PET-OMAD-S (machine-learned potential) gives B2 AuMg [Pm-3m, #221] a polycrystalline longitudinal sound velocity of 3.463 km s⁻¹, a speed of sound (shear waves, polycrystal) of 1.726 km s⁻¹ and an elastic Debye temperature θ<sub>D</sub> of 223.2 K.
PBE+D3 predicts that cubic calcium difluoride ((111) in-plane biaxial strain of +1%) has a harmonic mean of the directional hole effective masses of 2.042 m₀, an energy relative to the unstrained structure of 1.042 meV per atom and an average in-plane normal stress (+ tensile, − compressive) of 1.172 GPa.
DFT-PBEsol gives silver(I) perrhenate (AgReO<sub>4</sub>) [I4<sub>1</sub>/a, #88] (using the NaReO<sub>4</sub> cell parameters) a calculated minimum direct band gap of 2.013 eV.
As measured, unstrained Ti (P63/mmc) has a plasma energy of 2.52 eV (Drude fit by eye to infrared optical constants). WC gives alpha-Ti [P63/mmc] (-3.6% biaxial strain in the (0001) plane) an electronic DOS in a window of about ±0.2 eV centered on the Fermi energy of 1.071 states/eV per atom, an unscreened plasma energy averaged over polarisation directions of 3.693 eV, an ab-plane unscreened plasma frequency of 3.496 eV, a Drude plasma frequency for light polarized along c of 4.060 eV, a ⟨ρλ⟩ (orientational average) of 12.16 10⁻¹⁶ Ω m² and a (ρλ)_ab of 14.19 10⁻¹⁶ Ω m².
PBE0@PBE predicts that 2H-LiNbS<sub>2</sub> (external pressure of 3 GPa) has a calculated minimum direct band gap of 2.788 eV.
Measurements on unstrained Sn (I41/amd) find a longitudinal speed of sound of 3.32 km/s (298 K) and a transverse speed of sound of 1670 m/s, or 1.67 km/s (298 K, rolled). Measurements on unstrained Sn (gray, Fd-3m) find a Debye temperature of 210 K (calorimetric, low-temperature limit). DFT-PBEsol predicts that alpha-Sn [Fd-3m] (+4.5% biaxial strain in the (001) plane) has a polycrystalline longitudinal sound velocity of 3.360 km s⁻¹, a speed of sound (shear waves, polycrystal) of 1.926 km s⁻¹ and an elastic Debye temperature θ<sub>D</sub> of 192.7 K.
Experimentally, unstrained In0.5Ga0.5P (phase not stated) has a band gap of 1.8 eV. LDA (VWN) predicts that CuAu-ordered In<sub>0.5</sub>Ga<sub>0.5</sub>P ((001) in-plane biaxial strain of +1.5%) has a calculated band gap of 0.73 eV.
WC gives wurtzite zinc monosulfide [P6<sub>3</sub>mc, #186] (wurtzite-type initial configuration) (remark: doubtful: it includes the strain energy of another functional's geometry) a total energy per atom referenced to the zinc-blende (B3) structure of 2.64 meV per atom.